DFT results

CdPb2Te3 [No. 139], on the lattice of Hg2CdTe3 by r²SCAN => mean distance to the nearest neighbour 2.991 Å, mean distance from the Pb site to its 6 nearest neighbours 3.074 Å
ilmenite-type SnZnO3 [No. 148], -3% uniaxial strain along [0001] by PBEsol+D3 => theoretical smallest direct gap 1.643 eV; vs experimental value: unstrained SnZnO3 (R-3): band gap 3.7 eV (powder, optical absorption)